{"compound": "CdCl2-type nickel chloride", "system": "at 1.5 GPa", "experiment": "NiCl2 (R-3m) at ambient pressure: volume = 20.31 Å³/atom (diffraction)", "method": "PBE+D3(BJ)", "volume [Å³ per atom]": 19}
{"compound": "Sc3Zn", "space_group": "Pm-3m", "method": "RPBE", "volume [Å³ per atom]": 22}
{"compound": "Sn2PO4Cl", "space_group": "Ama2", "system": "-1.6% biaxial strain in the (001) plane", "experiment": "unstrained Sn2PO4Cl (Ama2): volume = 17.37 Å³/atom (diffraction)", "method": "PBEsol", "volume [Å³ per atom]": 17}
{"compound": "O5 Sb1 Ta1", "space_group": "Cmcm", "method": "PET-MAD-S 1.6 (machine-learned potential)", "volume [Å³ per atom]": 14}
{"compound": "lithium niobate-type iron(II) titanate", "experiment": "FeTiO3 (R-3): volume = 10.53 Å³/atom (diffraction)", "method": "SevenNet-l3i5 (machine-learned potential)", "volume [Å³ per atom]": 11}
{"compound": "As1 In6 Sb5", "space_group": "P3m1", "system": "+2% biaxial strain in the (0001) plane", "method": "PET-OMat-S (machine-learned potential)", "volume [Å³ per atom]": 36}
{"compound": "C2 P1 Ta1", "space_group": "P63mc", "method": "LDA", "volume [Å³ per atom]": 11}
{"compound": "Hf1 N2 Ta1", "space_group": "Pmmn", "method": "PET-OMat-S (machine-learned potential)", "volume [Å³ per atom]": 11}